Calculated properties

At the r2SCAN meta-GGA level, AlBGa6P4Sb4 (Cm, monoclinic) shows a mean distance from Al to its 4 nearest neighbours of 2.537 Å and a mean distance from B to its 4 nearest neighbours of 2.264 Å.
At the r²SCAN+SOC level, a (11-20)-oriented surface of Ru-Rh-Pd compound RuRh2Pd (R-3m, rhombohedral) (6.7 Å film) (remark: doubtful) shows a density of states within about 0.2 eV of the Fermi level of 1.401 states/eV per atom.
According to r2SCAN meta-GGA, a nickel substitutional on silicon in wurtzite-stannite Cu2MgS4Si (1 in 4) (remark: doubtful: the moment doesn't fit the electron count, so bands are partly filled on this k-mesh) has a computed widest gap near the Fermi level of 1.722 eV and a computed gap between filled and empty levels of 0.000 eV. As measured, undoped Cu2MgS4Si (Pmn21) has a band gap of 3.2 eV (powder, UV/Vis/NIR diffuse reflectance).
At the HSE06 hybrid DFT level, a carbon substitutional on boron in BSc3Sn (Pm-3m, cubic) (12.5% C) shows a computed gap between filled and empty levels of 0.000 eV.
According to rev-vdW-DF2, Ti3Fe2Ru4Si3 (Imm2) has a volume of 12.7 Å³ per atom.
According to HSE06 hybrid DFT, MgCd2S3 (P-3m1) has a computed smallest direct gap of 2.521 eV.
According to DFT-LDA, a (100)-oriented surface of calcium magnesium germanide CaMgGe (Pnma, orthorhombic) (11.1 Å film) (remark: doubtful: it includes the strain energy of another functional's geometry) has a surface energy of 1.06 J/m².
According to DFT (PBEsol), the barium zirconium oxide (11-20) surface (R-3c, rhombohedral) (11.8 Å film) has a surface energy of 1.21 J/m².